Compound  Symmetry  System  measured  Method  Remark  Result
CsICl6 (11-20) surface  R-3m  film 10.0 angstroms in thickness  -  LDA  -  computed smallest direct gap 1.699 eV
BeCd3SeTe3  Cm  -  -  HSE06  -  mean distance from Cd to its 4 nearest neighbours 2.778 Å
copper indium sulfide (CuInS2)  Pnma  -  CuInS2 (I-42d): highest zone-centre phonon 328 cm⁻¹ (infrared spectroscopy)  PET-OMAD-S (machine-learned potential)  without LO-TO splitting  top optical phonon 357 cm-1
BaCa2PSb  P4mm  -  -  HSE06  -  elastic constant C44 8.10 GPa; Poisson's ratio (Hill average) 0.313; longitudinal speed of sound in a polycrystal 3.688 km/s; transverse speed of sound in a polycrystal 1.925 km/s; elastic Debye temperature 190.2 K
intermetallic MgMoRh2  P4/mmm  neutral Mg-on-Mo antisite, 32-atom simulation cell, with respect to the elemental phases  -  HSE06  doubtful: it includes the strain energy of another functional's geometry  defect formation energy -0.30 eV
YNi2Ga  -  (11-20) film, about 12 Å thick (on the ordered crystal's own axes)  -  vdW-DF-cx  -  density of states within about 0.2 eV of the Fermi level 0.702 states/eV per atom
tungsten aluminum oxide (WAlO4)  P2_1/c  (001)-oriented surface, film 10.0 angstroms in thickness  -  r²SCAN  -  work function 4.20 eV
AgF  P63/mmc  (10-10) surface, 10.6 Å film  -  LDA  doubtful: it includes the strain energy of another functional's geometry  surface energy 0.50 J/m2
tantalum niobium tungsten selenide (TaNb2WSe8)  Pmm2  neutral Ta interstitial, 24-atom simulation cell, with respect to the elemental phases  -  vdW-DF-cx  doubtful: it includes the strain energy of another functional's geometry  defect formation energy -0.02 eV
scandium iron germanide (ScFe6Ge4)  R-3m  (0001)-oriented surface, film 6.5 angstroms in thickness  -  r²SCAN  not the ground state  surface energy 1.59 J/m2
thallium indium bromide (Tl4InBr5)  I4/m  (110)-oriented surface, film 14.6 angstroms in thickness  -  HSE06  -  computed band gap 2.86 eV
cubic Laves phase YbFe2  Fd-3m  neutral vacancy on the Yb sublattice, 24-atom host supercell  -  GGA-PBEsol  -  spin polarisation near the Fermi level -42.20 %; net spin moment of the cell 28.32 μB; largest spin moment on one atom 1.776 μB
magnesium silver tin sulfide (MgAg2SnS4)  P-42m  Se replacing S, substitution level 1/16  -  mBEEF  -  computed widest gap near the Fermi level 1.047 eV; computed gap between filled and empty levels 1.047 eV
intermetallic LaYRuCu  -  (110) film, approximately 7 Å thick  -  GGA-PBEsol  -  work function 3.25 eV
intermetallic Cs8AgAu3Bi4  C2/m  -  -  GGA-PBEsol  -  hole mass (harmonic mean over directions) 1.242 m_e; energy of mixing from Cs2AuBi and Cs2AgBi in the Cmcm structure 0.644 meV/atom
yttrium germanide (Y3Ge2)  P4/mbm  (101)-oriented surface, film 5.5 angstroms in thickness  -  GGA-PBEsol  -  work function 3.26 eV